First-principles data

HISS run on ordered CaZn0.5Hg0.5As in Cm, #8 finished: energy of mixing from CaZnAs and CaHgAs in the C2/m structure = -20.77 meV/atom
RS-DDH run on ordered Rb0.5Li0.5TlBr0.5Cl1.5 in Pm, #6 finished: calculated band gap = 5.31 eV
optB86b-vdW run on ordered LaTa0.5Nb1.5Ir2 in C222, #21 (remark: doubtful: it includes the strain energy of another functional's geometry) finished: formation energy = -0.54 eV/atom
PET-OMAD-S (machine-learned potential) run on Y3In2Ag in P-3m1, #164 finished: shear modulus (Hill average) = 13.59 GPa, Young's modulus (Hill average) = 37.94 GPa, highest zone-centre vibration of the computed cell = 161.3 cm⁻¹, energy of mixing from YAg and YIn in the Pm-3m structure = 13.99 meV/atom, Poisson's ratio (Hill average) = 0.396, longitudinal speed of sound in a polycrystal = 3.417 km/s
r²SCAN+D3(BJ) run on CsRbN3I in P42_12, #90 (remark: doubtful) finished: hole mass (harmonic mean over directions) = 4.035 m_e
AM05 run on Sr5S4Se in C2/m (remark: doubtful) finished: electron effective mass = 0.40 m_e
HSE06 run on In4AlPSb4 in R3m finished: volume = 32.0 Å³/atom
r2SCAN run on ordered Zn0.5Cd0.5Se in Pmc2_1, #26 (remark: without LO-TO splitting) finished: highest zone-center phonon = 213 cm-1
vdW-DF-cx run on Ni4Mg2In5Sn in P-42m, #111 finished: formation energy = -0.14 eV/atom
SCAN+rVV10 run on Pb3Bi2S6 in R-3m, #166, same cell size and shape as Pb3Bi2Se6 finished: calculated band gap = 0.81 eV
HSE06 run on xenotime YPO4 finished: calculated band gap = 7.84 eV [observed: optical gap = 8.55 eV (powder, 7 K, exciton peak in VUV luminescence excitation spectrum)]
PBEsol run on GeO2 in Pna21, +0.5% uniaxial strain along [100] finished: lowest optical phonon at the zone centre (negative if imaginary) = 85.44 cm⁻¹, mean electronic relative permittivity = 2.878, long-wavelength refractive index (mean over directions) = 1.696 [observed: unstrained GeO2 (P42/mnm): electronic permittivity = 4.4 (along c); unstrained GeO2 (amorphous): refractive index = 1.616 (at 589 nm)]
HISS run on stannite Cu2CoSiS4 (remark: not the ground state) finished: largest spin moment on one atom = 2.639 μB
LDA run on PtRh2Cu in Cmmm, #65 finished: density of states within about 0.2 eV of the Fermi level = 1.555 states/eV per atom, mean Fermi velocity = 3.026 10⁵ m/s
HSE06 run on RbBaSb in P4/nmm, #129 finished: calculated band gap = 1.50 eV
MS1 run on V2W2C3 in Imm2 finished: calculated band gap = 0.00 eV